DFT results

Within MACE-MPA-0 (machine-learned potential), Ta3Co3Al2 [R32] is found to have an elastic constant C44 of 44.79 GPa, a Hill-averaged Poisson ratio of 0.403, a polycrystalline longitudinal elastic wave velocity vl of 4.870 km/s, a polycrystalline shear wave velocity of 1.964 km/s and a Debye temperature from elastic constants of 271.3 K.
AgPd₂Zn [P4/mmm] (Cmmm starting structure) was studied in r2SCAN meta-GGA, where its mass per unit volume equals 10.63 g/cm3, its mean nearest-neighbor separation equals 2.695 Å, its length of lattice vector a equals 4.397 Å, its c-axis lattice parameter equals 3.119 Å and its shortest Pd–X distance (X any atom) equals 2.695 Å.
Within DFT (PBEsol), Pt2CoRu5Al8 [I4/mmm] (+2% biaxial strain in the (100) plane) is found to have a mean atomic volume of 13.5 Å^3/atom.
Within HSE06 hybrid DFT, VRe3Te8 [R-3m] (on the lattice of VMn3Te8) is found to have a total magnetic moment per atom of 0.37 μB/atom.
Lu₆IrTeSe [P6̄2c] was studied in PET-MAD-S 1.6 (machine-learned potential) (remark: without LO-TO splitting), where its ω_max(Γ) equals 158 cm⁻¹.
Tm₃PbGe [Pm3̄m] was studied in MVS, where its total magnetic moment per atom equals 1.03 μB/atom.
Within r2SCAN meta-GGA, Rh₄LiGaGe₂ [P4/mmm] (at the lattice parameters of Co₄LiGaGe₂) is found to have an electronic density of states near the Fermi level (within about 0.2 eV) of 0.292 states/eV per atom.
Within r2SCAN meta-GGA, CrFe₅Pt [R3m] (remark: doubtful) is found to have a calculated band-gap energy of 0.00 eV.
In₂PAs [P3m1] was studied in DFT-LDA, where its elastic constant C44 equals 24.99 GPa, its Hill-averaged Poisson ratio equals 0.298, its empirically estimated Vickers hardness equals 4.619 GPa, its polycrystalline longitudinal elastic wave velocity vl equals 4.444 km/s, its polycrystalline shear wave velocity equals 2.382 km/s and its Debye temperature from elastic constants equals 267.9 K.
CoPd3 [Pmmn] (spins up-up-down-down) was studied in DFT (PBEsol), where its electronic density of states near the Fermi level (within about 0.4 eV) equals 1.565 states/eV per atom, its largest single-site spin moment (m_max) equals 2.089 μB and its E − E(parallel-spin start) equals 118.6 meV per Co atom. Experimentally, CoPd3 (phase not stated) has an ordered moment of 2 μB (for Co, neutron diffraction).
Within r2SCAN+SOC, orthorhombic tungsten trioxide [Pbcn] (external pressure of 8 GPa) is found to have an electron band mass of 0.46 m₀. When WO3 (P21/c) at ambient pressure is measured, the electron mass is 0.9 m_e (298 K, approximate value).
Within GFN1-xTB (tight binding), Ge9C [I-4] is found to have a calculated band-gap energy of 0.00 eV.
RbCeS₂ [R3̄m] was studied in mTASK, where its largest single-site spin moment (m_max) equals 0.992 μB.
MgHg₃Se₂Te₂ [Cmmm] was studied in DFT (PBEsol) (remark: without LO-TO splitting), where its ω_max(Γ) equals 218 cm⁻¹.
IrRhGe₄ [P4/mmm] was studied in SCAN, where its E_form equals -0.39 eV per atom.
AlBNP [C2/m] was studied in RPA@r2SCAN, where its E_form equals -0.71 eV per atom.
BeCdSnO₄ [I4̄] was studied in DD-RSH-CAM, where its calculated band-gap energy equals 4.57 eV.
Sn₂VSe₅S [Cm] was studied in DFT-LDA, where its total magnetic moment per atom equals 0.09 μB/atom.
Within r2SCAN meta-GGA, Lu2Cr2C3 [C2/m] (+0.8% biaxial strain in the (100) plane) is found to have a strain energy of 1.135 meV/atom and an average in-plane normal stress (+ tensile, − compressive) of 1.935 GPa.
Within r2SCAN+rVV10, GeH₂Cl₂ [C2/m] (remark: doubtful) is found to have a mh* (harmonic average over directions) of 3.520 m₀.
Within rev-vdW-DF2, Pt₂ZnGa₂ [P3̄m1] is found to have an E_form of -0.54 eV per atom.
Sc₂Cu₂Al [Immm] was studied in HSE06 hybrid DFT, where its mean atomic volume equals 17.5 Å^3/atom.
W₂CoAl₃ [R3̄m] (-3% equibiaxial strain in (0001)) was studied in DFT-LDA, where its electronic density of states near the Fermi level (within about 0.2 eV) equals 0.304 states/eV per atom.
Within DFT (PBEsol), Mn₃Ge [Pm3̄n] (remark: doubtful) is found to have a total magnetic moment per atom of 0.50 μB/atom. Experimentally, Mn3Ge (D0_22, I4/mmm) has a saturation moment per atom of 0.23 μB (298 K, composition Mn3.4Ge).
Within PBE+U, Sr₂TiCrO₆ [P1] is found to have a mean atomic volume of 12.0 Å^3/atom.
Within r2SCAN meta-GGA, La₄OsRhFe₂Si₈ [Cm] (+1% equibiaxial strain in (001)) is found to have a mean atomic volume of 18.8 Å^3/atom.
Within PET-OMat-S (machine-learned potential), YCuZnGa₂ [I4mm] is found to have an E_form of -0.43 eV per atom.
Pt2Ni3Al5 [C2/m] (+3% biaxial strain in the (001) plane, other dimensions held) was studied in r2SCAN+SOC, where its electronic density of states near the Fermi level (within about 0.2 eV) equals 0.396 states/eV per atom.
La₃SnN₂ [I4/mmm] (external pressure of 1 GPa) was studied in BEEF-vdW, where its calculated band-gap energy equals 0.00 eV.
Within r2SCAN meta-GGA, Ta₂Se₃ [P2₁/m] (+1.5% equibiaxial strain in (001)) is found to have a length of lattice vector a of 6.710 Å, a length of lattice vector b of 3.477 Å, a c-axis lattice parameter of 9.223 Å, a mass per unit volume of 9.579 g/cm3, a mean nearest-neighbor separation of 2.577 Å and a shortest center-to-vertex distance in the Se coordination polyhedron of 2.519 Å. In experiments on Ta2Se3 (P21/m), a = 6.495, b = 3.408, c = 9.206 Å (cell quoted from ICSD 42982, on the paper's own axes). In experiments on unstrained Ta2Se3 (Mo2S3 type, P21/m), the density is 10.04 g/cm³ (X-ray density, X-ray diffraction).
Within DFT (PBEsol), LaAg₂GeSb [P4/nmm] is found to have a mean atomic volume of 22.4 Å^3/atom.
Within MS2, Ag₂HgGeSSe₃ [Cm] (remark: doubtful: the gap is so narrow that the bands may be crossed or inverted) is found to have a calculated band-gap energy of 0.06 eV.